SOGGA gives scheelite CeVO₄ a net magnetic moment of 0.17 μB/atom.

PET-OMat-S (machine-learned potential) gives Y₂PdAg [Fm3̄m] (fixed Sc₂PdAg cell) a longitudinal speed of sound in a polycrystal of 4.896 km/s, a transverse speed of sound in a polycrystal of 2.004 km/s and an elastic Debye temperature of 252.2 K.

DFT (LDA) gives Pb₃MgO [Pm3̄m] a bulk modulus of 61 GPa.

DFT-PBEsol gives Cd₃SeTe₂ [C2] (fixed Hg₃SeTe₂ cell) a bulk modulus of 49 GPa.

DFT-PBEsol gives FeAu₃Cu [C2/c] a formation energy of 0.08 eV/atom.

GW (G0W0 from HSE06) predicts that Bi₂Si₃O₉ [P6₃/m] (at p = 6 GPa) has a calculated band gap of 5.95 eV.

MACE-MPA-0 (machine-learned potential) predicts that TiV₂C₂ [Immm] has a formation energy of -0.68 eV/atom.

SevenNet-0 (machine-learned potential) gives delta-VN a volume of 8.8 Å³/atom. When it is measured, the volume is 8.79 Å³/atom (diffraction).